Computed values

ZrTi₄C₅ (space group I4/m, #87), in the TaTi₄C₅ lattice by DFT (PBEsol) => ab-plane electron-phonon resistivity at 300 K 13.46 micro-ohm cm, c-axis electron-phonon resistivity at 300 K 13.56 micro-ohm cm, electron-phonon coupling constant λ 0.193, conduction-electron mean free path at 300 K 21.90 nm
Ti₂GeC (space group R3̄m, #166) by DFT (PBEsol) => ab-plane electron-phonon resistivity at 300 K 22.51 micro-ohm cm, c-axis electron-phonon resistivity at 300 K 37.19 micro-ohm cm, electron-phonon coupling constant λ 0.443, conduction-electron mean free path at 300 K 5.165 nm [lab value: Ti2GeC (211 MAX phase, P63/mmc): resistivity 30 μΩ cm (300 K); Ti2GeC (MAX phase): resistivity 30 μΩ cm (300 K, residual resistivity ratio 3.2)]
SrMgAg (space group P4/nmm, #129), in the SrMgZn lattice by DFT (PBEsol) => ab-plane electron-phonon resistivity at 300 K 10.86 micro-ohm cm, c-axis electron-phonon resistivity at 300 K 26.97 micro-ohm cm, electron-phonon coupling constant λ 0.304, conduction-electron mean free path at 300 K 11.64 nm
CuO (space group P4₂/mmc, #131), ε = +2.4% along [001], all other strain components zero by r2SCAN meta-GGA => ab-plane electron-phonon resistivity at 300 K 47.71 micro-ohm cm, c-axis electron-phonon resistivity at 300 K 22.23 micro-ohm cm, electron-phonon coupling constant λ 0.423, conduction-electron mean free path at 300 K 3.715 nm
BaNbRhAs2 (space group I-4m2) by r2SCAN meta-GGA (remark: doubtful) => ab-plane electron-phonon resistivity at 300 K 128.9 micro-ohm cm, c-axis electron-phonon resistivity at 300 K 348.1 micro-ohm cm, electron-phonon coupling constant λ 0.594, conduction-electron mean free path at 300 K 2.345 nm
NbO (space group Pm3̄m, #221), [111] axis strained uniaxially by -1% by DFT (PBEsol) => ab-plane electron-phonon resistivity at 300 K 14.55 micro-ohm cm, c-axis electron-phonon resistivity at 300 K 14.39 micro-ohm cm, electron-phonon coupling constant λ 0.465, conduction-electron mean free path at 300 K 9.204 nm [lab value: unstrained NbO (NaCl type, Pm-3m): resistivity 13 μΩ cm (300 K); unstrained NbO (Pm-3m): resistivity 21 μΩ cm (295 K)]
SrAg₂GeSi (space group I4mm, #107) by r2SCAN meta-GGA => ab-plane electron-phonon resistivity at 300 K 13.78 micro-ohm cm, c-axis electron-phonon resistivity at 300 K 8.494 micro-ohm cm, electron-phonon coupling constant λ 0.275, conduction-electron mean free path at 300 K 14.14 nm
Sc2Zr2Cu (space group I4/mmm), on the lattice of Sc2Zr2Ag by DFT (PBEsol) => ab-plane electron-phonon resistivity at 300 K 82.19 micro-ohm cm, c-axis electron-phonon resistivity at 300 K 151.8 micro-ohm cm, electron-phonon coupling constant λ 1.145, conduction-electron mean free path at 300 K 1.525 nm
BaCaZn2Ga2 (space group P-3m1) by r2SCAN meta-GGA => ab-plane electron-phonon resistivity at 300 K 32.80 micro-ohm cm, c-axis electron-phonon resistivity at 300 K 42.31 micro-ohm cm, electron-phonon coupling constant λ 0.353, conduction-electron mean free path at 300 K 7.302 nm
Ta₄CoP (space group I422, #97) by r2SCAN meta-GGA (remark: doubtful) => ab-plane electron-phonon resistivity at 300 K 93.26 micro-ohm cm, c-axis electron-phonon resistivity at 300 K 60.33 micro-ohm cm, electron-phonon coupling constant λ 0.202, conduction-electron mean free path at 300 K 7.120 nm
NiAu3 (space group P63/mmc) by DFT (PBEsol) => ab-plane electron-phonon resistivity at 300 K 4.459 micro-ohm cm, c-axis electron-phonon resistivity at 300 K 5.079 micro-ohm cm, electron-phonon coupling constant λ 0.132, conduction-electron mean free path at 300 K 21.23 nm
BaZn4GeSi2 (space group P4/mmm) by r2SCAN meta-GGA => ab-plane electron-phonon resistivity at 300 K 36.31 micro-ohm cm, c-axis electron-phonon resistivity at 300 K 41.07 micro-ohm cm, electron-phonon coupling constant λ 0.401, conduction-electron mean free path at 300 K 8.118 nm
ZrMoCN (space group P31m, #157) by r2SCAN meta-GGA => ab-plane electron-phonon resistivity at 300 K 142.2 micro-ohm cm, c-axis electron-phonon resistivity at 300 K 142.9 micro-ohm cm, electron-phonon coupling constant λ 1.012, conduction-electron mean free path at 300 K 1.510 nm
Ni3Sn-type Ti₃In by r2SCAN meta-GGA => ab-plane electron-phonon resistivity at 300 K 97.77 micro-ohm cm, c-axis electron-phonon resistivity at 300 K 42.21 micro-ohm cm, electron-phonon coupling constant λ 0.298, conduction-electron mean free path at 300 K 4.319 nm
Sr₂Y (space group I4/mmm, #139) by DFT (PBEsol) => ab-plane electron-phonon resistivity at 300 K 100.1 micro-ohm cm, c-axis electron-phonon resistivity at 300 K 218.2 micro-ohm cm, electron-phonon coupling constant λ 0.590, conduction-electron mean free path at 300 K 2.004 nm
HfPt₂Ni (space group I4/mmm, #139) by DFT (PBEsol) => ab-plane electron-phonon resistivity at 300 K 14.48 micro-ohm cm, c-axis electron-phonon resistivity at 300 K 11.97 micro-ohm cm, electron-phonon coupling constant λ 0.178, conduction-electron mean free path at 300 K 12.15 nm